According to HSE06+D3(BJ), C16H22O8 [P-1] (at 1 GPa) has a calculated VBM–CBM gap of 3.9 eV.
At the HISS+SOC level, monoclinic ordered Ba0.5Sr0.5IrRh2In4 [P2/m, #10] shows a calculated VBM–CBM gap of 0.0 eV.
At the GGA-PBEsol level, rhombohedral AgLaSe2 (silver lanthanum selenide) [R-3m, #166] shows a calculated VBM–CBM gap of 1.7 eV.
At the HSE06 hybrid DFT level, ZrCo4Cu [F-43m] (spins tetrahedral) shows a calculated VBM–CBM gap of 0.0 eV.
At the PBEsol+DMFT level, hexagonal Ti2TaC (titanium tantalum carbide) [P63/mmc, #194] (under 10 GPa) shows a calculated VBM–CBM gap of 0.0 eV.
At the HSE06@PBE level, hexagonal cadmium sulfide (-2% isotropic strain within the (10-10) plane) shows a calculated VBM–CBM gap of 2.1 eV. Experimentally, unstrained CdS (wurtzite, P63mc) has a band gap of 2.45 eV (direct).
According to GGA-PBEsol, orthorhombic Sr4Ga3Si (strontium gallium silicide) [Pmm2, #25] has a calculated VBM–CBM gap of 0.0 eV.
At the evGW@r2SCAN level, SrGaAlS4 [P4/nbm] shows a calculated VBM–CBM gap of 4.9 eV.
At the OFR2 level, rhombohedral Co3Ni intermetallic [R-3m, #166] (+3% isotropic strain within the (0001) plane) shows a calculated VBM–CBM gap of 0.0 eV.
At the OFR2 level, tetragonal Sr2Pd4Si3 (strontium palladium silicide) [I-4m2, #119] shows a calculated VBM–CBM gap of 0.0 eV.
At the HSE06 hybrid DFT level, tetragonal NaCdAsO4 [I-4, #82] shows a calculated VBM–CBM gap of 4.1 eV.
At the WC level, tetragonal Ag3In4Sn intermetallic [P4mm, #99] shows a calculated VBM–CBM gap of 0.0 eV.
According to OFR2, Hf4Ta4MnFe7 [P-43m] has a calculated VBM–CBM gap of 0.0 eV.
At the BEEF-vdW level, beta-lithium orthotantalate shows a calculated VBM–CBM gap of 4.8 eV. In the lab, it shows a smallest direct gap of 4.85 eV (diffuse reflectance).
According to r2SCAN meta-GGA, tetragonal MnCuSn intermetallic [I4mm, #107] (under 8 GPa) has a calculated VBM–CBM gap of 0.0 eV.
According to r2SCAN meta-GGA, tetragonal Ca2ScAg4Ge3 (calcium scandium silver germanide) [P-4m2, #115] (at the lattice parameters of Ca2ScPd4Ge3) has a calculated VBM–CBM gap of 0.0 eV.
At the B3LYP level, InN [F-43m] (at 15 GPa) shows a calculated VBM–CBM gap of 1.2 eV. Experiment gives InN (zincblende, F-43m) at ambient pressure a band gap of 0.61 eV (direct).
At the GGA-PBEsol level, rhombohedral V2CrMn3 intermetallic [R-3m, #166] shows a calculated VBM–CBM gap of 0.0 eV.
At the GGA-PBEsol level, orthorhombic AgCNS [Pnnm] shows a calculated VBM–CBM gap of 2.2 eV. When AgCNS (C2/c) is measured, the band gap is 3.4 eV (powder, nanostructure, diffuse reflectance).
According to M11-L, trigonal Ru2IrO6 (ruthenium iridium oxide) [P-3m1, #164] has a calculated VBM–CBM gap of 0.0 eV.
At the HSE06+D3 level, rhombohedral arsenic trichloride [R-3, #148] (under 3 GPa) shows a calculated VBM–CBM gap of 4.5 eV.
At the r2SCAN meta-GGA level, SrIrNi [Imma] (+1.6% uniaxial strain along [100]) shows a calculated VBM–CBM gap of 0.0 eV.
According to GGA-PBEsol, Ga6AlBN4As4 [P1] (+3% biaxial strain in the (001) plane, other dimensions held) has a calculated VBM–CBM gap of 0.0 eV.
At the optB88-vdW level, triclinic Li2ZnBr2I2 [P1, #1] (+2% [010] uniaxial strain) shows a calculated VBM–CBM gap of 3.3 eV.